Simulation summary

Within r²SCAN, Sc3Ga2N5 [#139] is found to have an electron effective mass m* of 0.30 m0.
The neutral chlorine vacancy in rock-salt NaCl [#225] (periodic cell with 54 atoms) was studied in r²SCAN, where its cell spin magnetic moment equals 1 Bohr magnetons and its maximum spin magnetic moment on a single atom equals 0.014 Bohr magnetons.
A (110)-oriented film of CuInAl (approximately 9 Å thick) was studied in GGA-PBE, where its WF equals 4.41 eV.
The (100) surface plane of TiTaS2 [#44] (t_film = 9.8 Å) was studied in GGA-PBEsol (remark: doubtful: it includes the strain energy of another functional's geometry), where its surface energy per unit area equals 1.86 J/m2.
Within HSE06, an ultrathin sheet of BiSbSe3 [#12] (1L) is found to have a VBM depth below vacuum of 6.11 eV.
Within GGA-PBE, cubic BaSnO3 [Pm-3m] is found to have a volume of 15.1 Å³ per atom. Experimentally, it has a volume of 13.87 Å³/atom (diffraction).
Within GGA-PBEsol, the (010) surface of SnGeO4 [Cmmm] (9.8 Å film) is found to have a mean distance to the closest neighbouring atom of 1.935 Å, a geometric slab thickness excluding atomic radii of 9.032 Å and a shortest interatomic distance d_min of 1.849 Å.
Within r²SCAN, a sheet of Cr4O4Br3Cl (remark: doubtful) is found to have an electron affinity (EA) of 4.58 eV.
CuAgCr2Ti2S8 [Imm2] was studied in r²SCAN, where its formation energy per atom equals -1.10 eV/atom.
Within HSE06@PBE, an ultrathin sheet of BiSbSeTe2 [#12] (2-layer) is found to have a theoretical energy gap of 0.70 eV.
Within SevenNet-l3i5 (machine-learned potential), a neutral indium-on-antimony antisite defect (next to 3 Ga and 1 In) in In3Ga2As3Sb2 [#8] (30-atom cell, μ_i = μ_i(pure element)) is found to have an energy of formation of 0.78 eV.
Within SevenNet-l3i5 (machine-learned potential), a neutral copper interstitial in RbTiPBr2 [#187] (35-atom cell, μ_i = μ_i(pure element)) (remark: doubtful) is found to have an energy of formation of -0.28 eV.
The neutral oxygen vacancy (site 5 of 8) in Sn4Si3GeO16 [#44] (periodic cell with 24 atoms) was studied in GGA-PBE, where its average nearest-neighbor outward relaxation at the defect site equals -0.151 Å and its maximum host-atom displacement equals 0.581 Å.
Within rev-vdW-DF2, TiW2CN2 [#187] is found to have an electronic density of states near the Fermi level (within about 0.4 eV) of 0.242 states/eV per atom.
Within GGA-PBEsol, the (11-20) surface plane of CdCuS2 [#156] (t_film = 3.8 Å) is found to have a surface energy per unit area of 0.37 J/m2.
Within HSE06@PBE, the (11-20) surface plane of YAlO3 [#167] (t_film = 10.6 Å) is found to have an electron affinity (EA) of 2.10 eV.
Within GGA-PBEsol, the (110) surface plane of TiCu2Al [#99] (t_film = 6.2 Å) is found to have an electronic density of states near the Fermi level (within about 0.2 eV) of 0.792 states/eV per atom.
A neutral N vacancy in Hf2CN [P4/mmm] (32-atom cell) was studied in GGA-PBEsol, where its electronic density of states near the Fermi level (within about 0.4 eV) equals 0.225 states/eV per atom.
Within GGA-PBE, the (110) surface plane of NbC [#216] (t_film = 10.3 Å) is found to have a WF of 3.85 eV. In the lab, NbC (Fm-3m) shows a work function of 3.8 eV.
Within HSE06@PBE, the (0001) surface plane of SnO2 [#154] (t_film = 6.3 Å) is found to have an electron affinity (EA) of 6.18 eV. In the lab, SnO2 (P42/mnm) shows an electron affinity of 4.8 eV.
The (010) surface of YSc2N3 [Immm] (7.0 Å film) was studied in GGA-PBE, where its electron affinity (EA) equals 3.13 eV.
Within GGA-PBE, Ga7As3PSb3 [#1] is found to have a cell parameter a of 7.222 Å, a b-axis length of 7.229 Å and a length of lattice vector c of 7.234 Å.
AlAg3 [Pm-3m] was studied in MACE-MPA-0 (machine-learned potential), where its Debye temperature from elastic wave velocities equals 226.7 K.
Within SCAN, an ultrathin sheet of SnGeSe3S is found to have a harmonic average of the effective mass of holes over crystal directions of 0.338 m0.
An ultrathin sheet of SbVSe4 [#10] (2-layer) was studied in PBE+D3(BJ), where its theoretical energy gap equals 0.00 eV.
Within r²SCAN, the neutral carbon vacancy (next to 1 Si and 3 Zr) in ZrSiC2 [#156] (periodic cell with 32 atoms) is found to have an average nearest-neighbor outward relaxation at the defect site of -0.091 Å and a maximum host-atom displacement of 0.147 Å.
Within r²SCAN, Si substituting for P in BP [P63/mmc] (1 in 18) (remark: doubtful) is found to have a cell spin magnetic moment of 0.926 Bohr magnetons.
A fluorine-on-nitrogen substitution (next to 1 Nb and 5 Zr) in Zr3NbN4 [#65] (on 1 of 16 sublattice sites) was studied in PW91, where its electronic density of states near the Fermi level (within about 0.4 eV) equals 0.362 states/eV per atom.
Within r²SCAN, a carbon-on-nitrogen substitution (site 7 of 8) in Ge3Si3N8 [#6] (on 1 of 16 sublattice sites) is found to have an energy of substitution of 3.25 eV.
The (001) surface of GeSiO4 [P-421m] (16.7 Å film) was studied in GGA-PBE, where its electron affinity (EA) equals 5.33 eV.
Within r²SCAN, neutral interstitial thallium in Tl3AsSe3 [#160] (28-atom cell, μ_i = μ_i(pure element)) is found to have an energy of formation of 0.94 eV.
The (110) surface plane of InLiO [#123] (t_film = 10.7 Å) was studied in GGA-PBEsol (remark: doubtful: it includes the strain energy of another functional's geometry), where its surface energy per unit area equals 0.54 J/m2.